{"compound": "beta-Si3N4", "space_group": "P63/m, #176", "measured": "volume 10.42 Å³/atom (diffraction)", "method": "DFT (PBE)", "volume [Å³/atom]": 10.6}
{"compound": "Li2TiF6", "space_group": "P42/mnm", "method": "B3LYP", "calculated band gap [eV]": 6.82}
{"compound": "FeNiB2", "space_group": "Amm2", "method": "DFT (PBE)", "net moment [μB/atom]": 0.26}
{"compound": "Cd3SSeTe", "space_group": "P3m1, #156", "system": "biaxially strained by -3% in the (11-20) plane, cell otherwise fixed", "method": "PBE+D3(BJ)", "calculated band gap [eV]": 0.21}
{"compound": "Ca3MgF8", "space_group": "Cmmm, #65", "system": "-2% (010) biaxial strain", "method": "DFT (PBE)", "calculated smallest direct gap [eV]": 6.766}
{"compound": "K2Si2O5", "space_group": "I41/a", "system": "+2% biaxial strain in the (110) plane, other dimensions held", "method": "DFT (PBEsol)", "remark": "doubtful", "hole mass (harmonic mean over directions) [m_e]": 5.315}
{"compound": "SrCa3Zn2P4", "space_group": "Amm2, #38", "method": "PET-MAD-S 1.6 (machine-learned potential)", "shear modulus (Hill average) [GPa]": 16.62, "Young's modulus (Hill average) [GPa]": 44.03, "Poisson's ratio (Hill average)": 0.324, "longitudinal speed of sound in a polycrystal [km/s]": 4.724, "transverse speed of sound in a polycrystal [km/s]": 2.408, "elastic Debye temperature [K]": 268.5}
{"compound": "Al8Te2Se3S3", "space_group": "P3m1, #156", "method": "revPBE+D3(BJ)", "energy of formation [eV/atom]": -0.63}